Simulation summary

| Compound | Symmetry | Case | Method | Remark | Result | measured |
|---|---|---|---|---|---|---|
| Sc3Zn4 | I4/mmm | - | BLYP | doubtful: it includes the strain energy of another functional's geometry | enthalpy of formation -0.2 eV/atom | - |
| CuMoO4-III | P-1 | +2% biaxial strain in the (001) plane, other dimensions held | r2SCAN meta-GGA | - | max. atomic spin moment m_s 0.669 μB; strain-induced change in total energy 7.622 meV per atom; avg. in-plane stress (+ = tension) 5.639 GPa | - |
| orthorhombic BCr2 | - | biaxial ε_∥ = +2.4%, (001) plane | HSE06 hybrid DFT | - | calculated E_gap 0.0 eV | unstrained BCr2 (Fddd): band gap 0 eV (a metal, no gap) |
| CaO6SeTi | P-31c | - | r2SCAN meta-GGA | - | calculated E_gap 2.6 eV | - |
| As2CMn6 | P-31m | P = 10 GPa | HSE03 | - | magnetization M 2.1 μB/atom | - |
| CdPb2S2Se | Immm | - | r2SCAN meta-GGA | - | V/N 25 A^3/atom | - |
| O6RuTi2 | P312 | (0001) in-plane biaxial strain of +1.5%, no out-of-plane cell relaxation | HSE06 hybrid DFT | - | calculated E_gap 0.0 eV | - |
| SnPt2S4Se2 | P3m1 | +0.75% biaxial strain in the (0001) plane | r2SCAN+D3(BJ) | - | calculated direct band gap 1.094 eV | - |